Simulation summary

(110) tetragonal BeSiSb2 surface (space group I-42d), 12.3 Å film; DFT-r2SCAN; ionization potential 4.9 eV
rhombohedral Hf3N (space group R-3c), Ti substituting for Hf (Ti_Hf), 1 in 24; DFT-PBEsol; substitution energy 0.1 eV
(10-10) hexagonal PdNi5 surface (space group P-62m), 11.3 Å film; DFT (LDA); theoretical band gap 0.0 eV
rock-salt GaTe (space group Fm-3m), B substituting for Te (B_Te), 6.25% B; DFT-r2SCAN; density of states within about 0.4 eV of the Fermi level 0.343 states/eV per atom
monoclinic Ba2Bi5As (space group Cm); DFT-r2SCAN; density of states within about 0.4 eV of the Fermi level 0.250 states/eV per atom; energy of mixing from BaAs3 and BaBi3 in the C2/m structure 33.67 meV/atom
antifluorite Mg2Ge (space group Fm-3m), (111) surface, 3.7 Å film; DFT (LDA); ionization potential 3.7 eV
tetragonal LaAg2SnGe (space group I4mm); DFT-PBEsol; elastic constant C33 131.1 GPa; elastic constant C44 49.81 GPa; Poisson's ratio (Hill average) 0.293; longitudinal speed of sound in a polycrystal 4.109 km/s; transverse speed of sound in a polycrystal 2.223 km/s; elastic Debye temperature 263.7 K
(010) orthorhombic ordered Ga0.5Al0.5As0.5Sb0.5 surface (space group Pmc21), 14.4 Å film; PET-OMat-S (machine-learned potential); surface energy 0.4 J/m2
monoclinic Ru2Rh3Pt4 (space group C2/m); HISS; density of states within about 0.2 eV of the Fermi level 0.763 states/eV per atom
(001) tetragonal Pt2NiCu3 surface (space group I41/amd), 16.5 Å film; DFT-HSE06; work function 5.3 eV
TaWS2Se2, Sb substituting for Se (Sb_Se) (next to 1 Ta and 2 W) in a sheet, 1 in 12; r²SCAN+SOC; density of states within about 0.4 eV of the Fermi level 0.380 states/eV per atom
Al4NP3 (space group Amm2), neutral N vacancy, 32-atom cell, from the pure elements; mBEEF (remark: doubtful: it includes the strain energy of another functional's geometry); formation energy 3.7 eV
cubic TiV2Mo (space group Fm-3m); DFT-PBEsol; bulk modulus 191 GPa
orthorhombic ordered Cs0.2Rb0.8Br (space group Immm); DFT-r2SCAN; formation energy -2.1 eV/atom
Sc3AsS2 (space group P-3m1), Sb substituting for As, 1 in 4; SOGGA; substitution energy 1.4 eV
CaAuGa (space group C2/m); DFT-r2SCAN; lattice constant a 10.43 Å; lattice constant b 4.571 Å; lattice constant c 7.321 Å; density 7.912 g/cm³; mean distance to the nearest neighbour 2.752 Å; β of the conventional cell 132.4 °
Ba2ZnNAs (space group P21/m), Cu substituting for Zn, 1 in 8; DFT-PBEsol (remark: doubtful); substitution energy 0.8 eV
(11-20) rhombohedral AlBiS2 surface (space group R-3m), 8.7 Å film; DFT-r2SCAN; mean distance to the nearest neighbour 2.426 Å; distance between the film's outermost nuclei 7.319 Å; shortest distance between two atoms 2.259 Å
tetragonal YbRhIn5 (space group P4/mmm), neutral Rh-site vacancy (V_Rh), 28-atom cell; r²SCAN+SOC (remark: doubtful: the average over energy may be far from the value at the Fermi level itself, and can even change the other way); density of states within about 0.4 eV of the Fermi level 1.429 states/eV per atom
LaCu2Au (space group Cmcm); DFT-PBEsol; longitudinal speed of sound in a polycrystal 3.467 km/s; transverse speed of sound in a polycrystal 1.583 km/s; elastic Debye temperature 197.4 K
orthorhombic ZnCrAlS4 (space group Imma); vdW-DF-cx; theoretical widest gap near the Fermi level 0.776 eV; theoretical gap between filled and empty levels 0.776 eV
TaPt2, thin (001)-oriented layer, about 8 Å thick ({11-20} on the underlying hexagonal axes), with V for the outermost Ta; DFT-PBEsol; work function 4.5 eV
monoclinic LuBiO4 (space group C2/c); DFT-PBEsol; theoretical band gap 0.5 eV
(101) tetragonal SrCo2Sb2 surface (space group I4/mmm), 4.0 Å film; r²SCAN+rVV10 (remark: doubtful); magnetic moment 0.8 μB/atom
(100) monoclinic BaAgInP2 surface (space group C2/m), 12.9 Å film; MS-B86bl; theoretical band gap 0.5 eV
(010) orthorhombic MgCN2 surface (space group Pnma), 8.1 Å film; r²SCAN+rVV10; surface energy 1.0 J/m2
tetragonal Fe2B (space group I4/mcm); DFT-PBEsol; density of states within about 0.4 eV of the Fermi level 0.875 states/eV per atom; spin polarisation near the Fermi level -4.63 %; largest spin moment on one atom 1.691 μB [experiment: ordered moment 1.9 μB (tetragonal CuAl2-type, for Fe)]
orthorhombic ordered In0.6Al0.4P0.8As0.2 (space group Imm2); DFT-PBEsol; volume 24 Å³/atom
rhombohedral La2Ir3Ga (space group R-3m), Ni substituting for Ir (Ni_Ir), 1 in 12; PET-OMat-S (machine-learned potential); substitution energy 0.6 eV
(100) tetragonal Sc5SnBi4 surface (space group I4/m), 9.4 Å film; r²SCAN+D3(BJ)+SOC; density of states within about 0.2 eV of the Fermi level 0.435 states/eV per atom
triclinic NiV2F12 (space group P-1), neutral vanadium-site vacancy (v_V), 45-atom cell; rVV10 (remark: doubtful: the run may have ended in a false, metastable or unconverged electronic or spin state); net spin moment of the cell 11 μB
monoclinic BaH2Cu3V2O10 (space group C2/m), neutral vanadium antisite on the Cu site (2-fold site), 36-atom cell, from the pure elements; DFT-HSE06 (remark: not the ground state; doubtful: it includes the strain energy of another functional's geometry); formation energy -3.9 eV